According to BEEF-vdW, Mg2Hg4MnZnTe8 in No. 121 (remark: doubtful: it includes the strain energy of another functional's geometry) has a ΔH_mix relative to MgHg2ZnTe4 (P-4m2) and MgHg2MnTe4 (P-4m2) of -2.084 meV per atom.
At the WC level, Ba2LaRuO6 in No. 2 (remark: not the ground state) shows a largest local magnetic moment (spin contribution) of 1.889 Bohr magnetons. As measured, Ba2LaRuO6 (P-1) has an ordered moment of 1.96 μB (powder, for Ru, neutron diffraction).
According to PET-OMat-S (machine-learned potential), MgZrPdZn in No. 216 has an arithmetic mean of the Voigt and Reuss shear moduli of 40.97 GPa, an isotropic Young's modulus in the Voigt–Reuss–Hill (VRH) scheme of 108.5 GPa, an elastic modulus C11 of 135.1 GPa, an elastic modulus C12 of 86.29 GPa, an elastic modulus C44 of 57.96 GPa and a Hill-averaged Poisson ratio of 0.324.
According to HSE06, the (10-11) surface of MgBe2P2 in P-3m1 (14.0 Å film) has an ionisation energy of 4.52 eV.
At the r2SCAN+rVV10 level, a Si-on-Al substitution (Si_Al) in NbNiAl2 in No. 123 (on 1 of 16 sublattice sites) shows a substitution energy of 0.25 eV.
According to PBEsol, BaMnN3 in No. 63 has a formation enthalpy of -0.72 eV atom⁻¹.
At the HSE06 level, ThOsSi3 in I4mm shows a density of states within about 0.2 eV of the Fermi energy of 0.260 states/eV per atom.
According to r2SCAN, Mg5Ag6Pb in No. 12 (remark: doubtful: the k-mesh, or the interpolation on it, may be too coarse) has a length of lattice vector a of 8.388 Å, a unit-cell edge length b of 13.93 Å and a c-axis lattice parameter of 4.642 Å.